{"formula": "RuPbO3", "sg": "Pm-3m, No. 221", "xc": "DFT-LDA", "remark": "doubtful", "net moment [μB per atom]": 0.2}
{"formula": "L21 Co2FeGe", "case": "at 7.5 GPa", "xc": "DFT (PBE)", "mean Fermi velocity [10⁵ m/s]": 2.684, "largest spin moment on one atom [μB]": 2.790}
{"formula": "HfZrO4", "sg": "Pc", "case": "-2.4% biaxial strain in the (001) plane", "xc": "r2SCAN meta-GGA", "longest distance from O to its first shell of neighbours [Å]": 2.221, "strain normal to the (001) plane [%]": 1.644}
{"formula": "MgKCsSe2", "sg": "P-4m2, No. 115", "case": "at 4.5 GPa", "xc": "r2SCAN meta-GGA", "remark": "doubtful", "hole mass (harmonic mean over directions) [m_e]": 1.223}
{"formula": "rocksalt BaS", "sg": "Fm-3m, No. 225", "case": "at 3 GPa", "xc": "revTPSS", "volume [Å³ per atom]": 31, "experimental value": "BaS (Fm-3m) at ambient pressure: volume 32.58 Å³/atom (diffraction)"}
{"formula": "MoBiLiO6", "sg": "Imma, No. 74", "xc": "r2SCAN meta-GGA", "hole mass (harmonic mean over directions) [m_e]": 3.388}
{"formula": "Mn2CoNiSb2", "sg": "R3m", "xc": "PW91", "net moment [μB per atom]": 1.2}
{"formula": "GaInS3", "sg": "C2/m, No. 12", "xc": "DFT (PBEsol)", "calculated smallest direct gap [eV]": 0.273, "experimental value": "GaInS3 (P61): band gap 2.73 eV (imaging spectroscopic ellipsometry)"}
{"formula": "In2AgAu2", "sg": "P3m1, No. 156", "xc": "r2SCAN+D3(BJ)", "remark": "doubtful", "density of states within about 0.2 eV of the Fermi level [states/eV per atom]": 0.322}
{"formula": "PtCo3GeSi3", "sg": "R3, No. 146", "case": "(0001) plane strained biaxially by +2.4%, remaining dimensions unchanged", "xc": "DFT (PBE)", "density of states within about 0.2 eV of the Fermi level [states/eV per atom]": 0.481, "mean in-plane stress, positive in tension [GPa]": 7.788}
{"formula": "Ni3PtSiGe3", "sg": "Pm, No. 6", "case": "under biaxial strain of -2.4% in the (001) plane", "xc": "PET-OMat-S (machine-learned potential)", "volume [Å³ per atom]": 14}
{"formula": "In3PdNi2", "sg": "Cmmm, No. 65", "case": "at 6 GPa", "xc": "r2SCAN meta-GGA", "volume [Å³ per atom]": 17}